DFT results

| Crystal | Symmetry | Functional | Result | lab value |
|---|---|---|---|---|
| CsTcO(OH)F<sub>2</sub> | P2<sub>1</sub>/m | r2SCAN | total magnetic moment per atom 0.0 μB per atom | - |
| MnF<sub>3</sub> (manganic fluoride) | Fm-3m | r2SCAN+U | calculated density 3.26 g/cc; E<sub>compound</sub> − E<sub>competing</sub> phases 20 meV per atom | MnF3 (triclinic, distorted rhombohedral, P-1): density 3.66 g/cm³ (powder, X-ray diffraction) |
| LiY<sub>2</sub>SbO<sub>6</sub> | P2<sub>1</sub>/c | PBE | total magnetic moment per atom 0.0 μB per atom | - |
| EuGa<sub>2</sub> | P6<sub>3</sub>/mmc | PBE | atomic volume 23 A^3/atom | EuGa2 (Imma): volume 22.55 Å³/atom (293 K, diffraction) |
| NaHP<sub>2</sub>O<sub>6</sub> | C2 | r2SCAN | ΔE<sub>f</sub> -2.1 eV per atom | - |
| Na2H2S3O10F2 | P2/c | DD-r2SCANH | theoretical band gap 11.1 eV | - |
| KH<sub>2</sub>SeI | Pmma | rev-vdW-DF2 | total magnetic moment per atom 0.0 μB per atom | - |
| LiV2O4 | Imma | r2SCAN+U | calculated density 4.07 g/cc; E<sub>compound</sub> − E<sub>competing</sub> phases 21 meV per atom | - |